Simulation summary

NbMo2Si2 (#127)
functional: HSE06
formation energy: -0.4 eV/atom

HfW2C2 (R-3m)
functional: RPA@r2SCAN
formation energy: -0.4 eV/atom

Rh2Cr (#63)
functional: PBEsol
formation energy: -0.1 eV/atom

K2Mg3GeP4 (C222)
functional: PBEsol+D3(BJ)
remark: doubtful: it includes the strain energy of another functional's geometry
formation energy: -0.5 eV/atom

SnZn2Sc2 (#65)
functional: PBEsol
formation energy: -0.5 eV/atom

NbTa2Si2 (#127)
functional: LDA
formation energy: -0.6 eV/atom

In2Ga3AlSb6 (P3m1)
functional: MS1
formation energy: -0.1 eV/atom

NbAlCa2O6 (#225)
functional: r2SCAN
formation energy: -3.2 eV/atom

Pd2Zr3Hf (#99)
functional: vdW-DF-cx
formation energy: -0.5 eV/atom

Al2MgF8 (#12)
functional: HSE06+D3(BJ)
formation energy: -3.6 eV/atom

BaIn2S2Se2 (Cccm)
functional: SCAN
remark: doubtful: it includes the strain energy of another functional's geometry
formation energy: -1.3 eV/atom

platinum monogermanide (#129)
functional: BLYP
formation energy: -0.3 eV/atom
observed: PtGe (Pnma): formation enthalpy -91 kJ/mol, or -0.47 eV per atom (by direct synthesis calorimetry)